{"formula": "C4H10N2O4", "sg": "P212121", "xc": "PET-MAD-S 1.6+D3(BJ) (machine-learned potential)", "lowest optical-branch frequency at the BZ center (negative for an imaginary mode) [cm⁻¹]": 53.05}
{"formula": "Ba2MnNiAs2N", "sg": "P1", "case": "spins parallel", "xc": "HISS", "magnetic moment [μB/atom]": 0.29}
{"formula": "Ba₂HgAs₂", "sg": "#36", "case": "-1.6% (001) biaxial strain", "xc": "HSE06", "calculated direct band gap [eV]": 0.641}
{"formula": "C4H5N3O5", "sg": "P-1", "xc": "r²SCAN+D3(BJ)", "average volume per atom [A^3/atom]": 9.4, "experiment": "volume 9.84 Å³/atom (170 K, diffraction)"}
{"formula": "WSb4", "sg": "C2/c", "xc": "r2SCAN", "DOS within ~0.2 eV of E_F [states/eV per atom]": 0.303}
{"formula": "Ta₂Pt₃", "sg": "#71", "xc": "LAK", "remark": "doubtful: it includes the strain energy of another functional's geometry", "heat of formation [eV/atom]": -0.72}
{"formula": "BaTaNO₂", "sg": "#123", "xc": "LDA", "average volume per atom [A^3/atom]": 13.3}
{"formula": "Ag₉Au", "sg": "#83", "xc": "EAM (force field)", "average volume per atom [A^3/atom]": 17.0}